Crystal & Space group & Case & Functional & Remark & Calculated energy gap [eV] & measured \\
\hline
La$_{2}$RuI$_{2}$ & #164 & - & r2SCAN+rVV10 & - & 0.44 & - \\
NaLi$_{2}$AlF$_{6}$ & #33 & - & DFT-r2SCAN & - & 8.47 & - \\
Na3AsS3 & Pm-3m & - & DFT-HSE06 & - & 0.00 & - \\
TlRhSn$_{2}$S$_{6}$ & #63 & - & DFT-HSE06 & - & 1.81 & - \\
K$_{2}$C$_{2}$O$_{5}$ & #4 & - & DFT-HSE06 & - & 6.96 & - \\
Ag$_{3}$BiS$_{3}$ & #148 & - & DFT-HSE06 & - & 1.48 & - \\
Hf2TiS6 & P-31m & - & r2SCAN+D4 & - & 0.89 & - \\
AgI & #225 & - & DD-r2SCANH with spin-orbit coupling & - & 1.84 & AgI (P63mc): band gap = 2.8 eV \\
β-SO$_{3}$ & #14 & - & r2SCAN+rVV10 & - & 5.76 & - \\
BaS$_{3}$ & #113 & start: r²SCAN & GW (G0W0@r2SCAN) & - & 3.03 & BaS3 (P-421m): band gap = 2.51 eV (nanostructure, diffuse reflectance) \\
NaNH$_{2}$ & #93 & - & DFT-HSE06 & - & 3.43 & - \\
BeCN$_{2}$ & #160 & - & DFT-HSE06 & - & 4.29 & - \\
ScRh$_{2}$P & #62 & - & DFT-PBE & - & 0.00 & - \\
GaZrF$_{5}$ & #99 & - & DFT-HSE06 & - & 5.17 & - \\
LaRh$_{3}$ZnSi & #187 & - & DFT-r2SCAN & - & 0.00 & - \\
NbI$_{3}$Br & #36 & - & DFT-HSE06 & - & 1.33 & - \\
InPaF$_{6}$ & #148 & - & DFT-HSE06 & - & 3.44 & - \\
TaVMn & #74 & - & DFT-PBEsol & - & 0.00 & - \\
AgBiTe$_{2}$ & #160 & - & DFT-HSE06 & - & 0.95 & AgBiTe2 (rocksalt (B1), Fm-3m): band gap = 0.3 eV \\
AcTeBr & P4/nmm & - & DFT-HSE06 & - & 1.46 & - \\
NaPrSe$_{2}$ & #166 & - & GW (G0W0@r2SCAN) & 4f levels left out & 3.32 & - \\
KHfReO$_{6}$ & #46 & - & DFT-HSE06 & - & 3.46 & - \\
Mn2NiP & P4/nmm & no spin & r2SCAN+rVV10 & - & 0.00 & - \\
ordered Cs$_{0.5}$K$_{0.5}$TlS$_{2}$ & #97 & - & DFT-HSE06 & - & 2.36 & - \\